Simulation summary

VRh8 in I4/mmm, at 6 GPa by HSE => cell volume per atom 13.1 Å^3/atom
monoclinic CaSr5O6 in C2/m by rigid-ion Morse (force field) => cell volume per atom 16.4 Å^3/atom
orthorhombic Al5LiIr6 in Cmmm, uniaxial [001] strain of +0.5% by r²SCAN => cell volume per atom 13.2 Å^3/atom
monoclinic Be3Pb3S2Se4 in Cm, uniaxial [010] strain of -1.5% by r²SCAN => cell volume per atom 24.9 Å^3/atom
tetragonal scheelite BiVO4 in I41/a, -3% uniaxial strain along [001] by HSE => cell volume per atom 12.5 Å^3/atom [observed: unstrained BiVO4 (Pbcn): volume = 13.46 Å³/atom (diffraction)]
AgF3 in C2/m by rev-vdW-DF2 => cell volume per atom 14.9 Å^3/atom
orthorhombic GaMnB in Cmmm by r²SCAN => cell volume per atom 10.8 Å^3/atom
Fe4Ti3Si in Im-3m, at 5 GPa by mBEEF => cell volume per atom 11.6 Å^3/atom
zinc-blende beryllium selenide, ε_biax = -2% in the (111) plane by r²SCAN => cell volume per atom 16.7 Å^3/atom
tetragonal Cu2AgI4 in P-42m, ε_biax = +2% in the (110) plane by r²SCAN => cell volume per atom 33.3 Å^3/atom
tetragonal HfCo2Si2 in I4/mmm by PET-OMat-S (machine-learned potential) => cell volume per atom 13.4 Å^3/atom
tetragonal ScPTe in P4/nmm by SCAN+rVV10 => cell volume per atom 22.6 Å^3/atom